DFT (PBEsol) predicts that the (10-10) face of tantalum niobium nitride Ta<sub>2</sub>NbN<sub>3</sub> (P-62m) (13.5 Å thick layer) has a WF of 4.7 eV.
DFT (PBE) gives the (100) surface of SiGeO4 (P21) (13.2 Å film) an electron affinity (EA) of 5.6 eV.
DFT (PBEsol) predicts that the (010) surface of Mg4Se3Te (Cm) (10.8 Å film) has a computed min. direct gap of 2.528 eV.
PBE+D3(BJ) predicts that a sheet of WS2 (P63/mmc) (1 layer) has an ionization potential (IP) of 5.7 eV. Experiment gives WS2 (R3m) an ionisation energy of 5.74 eV (film, 1 layer).
DFT (PBEsol) gives the (001) face of intermetallic FeCo<sub>2</sub> (Cmcm) (6.1 Å thick layer) a WF of 5.1 eV.
DFT (PBE) gives the (10-10) face of cinnabar HgTe (P3<sub>1</sub>21) (10.9 Å thick layer) an ionization potential (IP) of 5.1 eV. Experimentally, HgTe (F-43m) has an ionisation energy of 5.5 eV (photoelectric threshold).
HSE06@PBE gives the (100) face of β-NaFeO2-type ZnGeN<sub>2</sub> (8.1 Å thick layer) an ionization potential (IP) of 6.4 eV.
DFT (PBE) predicts that the (11-20) face of 4H-ZnS (P6<sub>3</sub>mc) (3.8 Å thick layer) has an ionization potential (IP) of 6.2 eV. As measured, ZnS (phase not stated) has an ionisation energy of 7.5 eV.
PBE+D3(BJ) predicts that a sheet of Hf2ZrSe4Te2 (C2/m) (1 layer) has a formation energy of -1.0 eV/atom.
WC predicts that the (0001) face of dhcp Al (16.4 Å thick layer) (remark: doubtful: it includes the strain energy of another functional's geometry) has a γ<sub>surf</sub> of 1.0 J m⁻². Measurements on Al (fcc, Fm-3m) find a mean surface energy of 1.169 J/m² (polycrystal, ultrasonic measurement).
DFT (PBEsol) predicts that intermetallic FeAg (P4/mmm) (remark: doubtful: the cell and its end members may not have kept one structure) has a ΔE<sub>mix</sub> vs. Fm-3m Ag and Fm-3m Fe of 391.4 meV per atom.
hybrid DFT (HSE06) gives the (100) surface of TiBrCl (P4/nmm) (4.6 Å film) a magnetic moment of 0.7 μB per atom.
DFT (PBEsol) predicts that a (100) surface slab of intermetallic TaGa<sub>3</sub> (about 10 Å thick, with palladium in place of the outermost gallium) has a WF of 4.7 eV.
DFT (LDA) gives a substitutional Sn impurity at the Sb site (SnSb) in PbSb<sub>2</sub>O<sub>3</sub>S<sub>3</sub> (Cm) (1/6 substitution) a computed maximum bandgap in the neighbourhood of the Fermi energy of 1.237 eV and a computed energy gap between occupied and unoccupied states of 0.104 eV.
SCAN gives the (010) surface of Cu2SnS3 (Cc) (5.7 Å film) an ionization potential (IP) of 5.1 eV. In the lab, Cu2SnS3 (Cc) shows an ionisation energy of 5.18 eV (powder, photoemission yield spectroscopy).
HSEsol gives the (100) face of ordered InAs<sub>0.5</sub>Sb<sub>0.5</sub> (Pmn2<sub>1</sub>) (9.1 Å thick layer) an ionization potential (IP) of 5.2 eV.